## AgTiGe, (10-10) film, about 12 Å thick (on the ordered crystal's own axes), with Zn for the outermost Ag
GGA-PBE results
calculated band gap: 0.00 eV

## (010) monoclinic GST surface (space group Cm), 12.0 Å thick film
r²SCAN results
calculated band gap: 0.62 eV
expt.: bulk Ge2Sb2Te5 (amorphous): optical gap = 0.7 eV (approximate)

## (11-20) hexagonal zinc telluride surface (space group P63mc), 12.8 Å thick film
GGA-PBEsol results
calculated band gap: 1.84 eV
expt.: ZnTe (P63mc): optical gap = 3.13 eV (nanostructure, 1.5 nm, (11-20) face, UV-Vis absorption)

## (10-10) wurtzite aluminum phosphide surface (space group P63mc), 13.4 Å thick film
PBE0@PBE results
calculated band gap: 3.15 eV
expt.: bulk AlP (zincblende, F-43m): band gap = 2.45 eV (298 K, indirect)

## TiSSe (space group P3m1)
r²SCAN+D3(BJ) results
calculated band gap: 0.00 eV

## (100) tetragonal InAl2Sb3 surface (space group I-4m2), 4.4 Å thick film
r²SCAN+D4 results
calculated band gap: 1.50 eV

## Cd2HgSeTe2 (space group P3m1), (11-20) surface, 4.5 Å film
HSE06 results
calculated band gap: 2.45 eV

## monoclinic InAlPAs (space group C2)
HSE06@PBE results
calculated band gap: 1.98 eV

## (11-20) rhombohedral GeSiCSn surface (space group R3m), 3.7 Å thick film
GGA-PBEsol results
calculated band gap: 0.84 eV

## (11-20) hexagonal Ti2Sn surface (space group P63/mmc), 7.0 Å thick film
GGA-PBEsol results
calculated band gap: 0.00 eV

## NaCl-type magnesium selenide
HSE06@PBE results
calculated band gap: 2.67 eV
expt.: MgSe (zinc blende, F-43m): band gap = 4.05 eV (300 K)

## monoclinic ordered SnS0.5Se1.5 (space group Pm), sheet, 2-layer
PBE+D2 results
calculated band gap: 0.68 eV

## (001) orthorhombic LaMnSi2 surface (space group Cmcm), 10.0 Å thick film
r²SCAN+rVV10 results
calculated band gap: 0.00 eV

## monoclinic ordered AlP0.5Sb0.5 (space group Cm)
PBE0 results
calculated band gap: 2.26 eV

## rhombohedral GaAlO3 (space group R-3c)
GGA-PBE results
calculated band gap: 2.85 eV
expt.: GaAlO3 (alloy, R-3c): band gap = 6.45 eV (film, XPS energy-loss onset)

## orthorhombic boron nitride (space group Fmm2), sheet, 5-layer
HSE06@PBE results
calculated band gap: 4.87 eV
expt.: BN (hexagonal, trilayer, P63/mmc): band gap = 6.2 eV (few layers, doped, 3 layers, 4.7 K, scanning tunnelling spectroscopy)

## HfZrSe3Te (space group Pm), sheet, 3 layers
GGA-PBEsol results
calculated band gap: 0.00 eV

## WSeTe (space group Pnnm)
HSE06@PBE results
calculated band gap: 1.25 eV

## Ba2CaPbGe4O12 (space group I4/mmm)
GGA-PBE results
calculated band gap: 0.00 eV

## ScAl2N3 (space group P-3m1), (0001) surface, 12.7 Å film
HSE06 results
calculated band gap: 3.56 eV

## (11-20) rhombohedral TaSiC2 surface (space group R3m), 8.0 Å thick film
r²SCAN results
calculated band gap: 0.00 eV

## (11-20) rhombohedral HfZrTi2N4 surface (space group R-3m), 4.7 Å thick film
GGA-PBEsol results
calculated band gap: 0.00 eV

## Ag (space group R-3m), (11-20) surface, 7.1 Å film
LDA results
calculated band gap: 0.00 eV
expt.: bulk Ag (Fm-3m): band gap = 0 eV (a metal, no gap)

## orthorhombic CoNiCu2 (space group Pmm2)
GGA-PBE results
calculated band gap: 0.00 eV

## monoclinic ordered Ti0.5Zr0.5Si2 (space group Pm)
r²SCAN results
calculated band gap: 0.00 eV

## Ga6Se5S, sheet
PBE+D3(BJ) results
calculated band gap: 1.82 eV

## trigonal ordered In0.5Ga0.5Se (space group P-3m1)
HSE06@PBE results
calculated band gap: 1.08 eV

## (11-20) trigonal Ga2AlP3 surface (space group P3m1), 7.8 Å thick film
GGA-PBE results
calculated band gap: 1.34 eV

## Cd4Se3S (space group P-43m)
r²SCAN results
calculated band gap: 1.12 eV

## (11-20) rhombohedral CdZn4S3Te2 surface (space group R3m), 8.3 Å thick film
HSE06 results
calculated band gap: 2.56 eV

## trigonal nickel gallium sulfide (space group P-3m1), sheet, 1-layer
rev-vdW-DF2 results
remark: doubtful: the smearing may have much effect on the result
calculated band gap: 0.00 eV
expt.: bulk NiGa2S4 (P-3m1): band gap = 1.6 eV (0 K, indirect absorption edge against temperature)

## NbN (space group I41md), (110) surface, 5.1 Å film
HSE06 results
calculated band gap: 0.60 eV
expt.: bulk NbN (Fm-3m): band gap = 0 eV (a metal, no gap)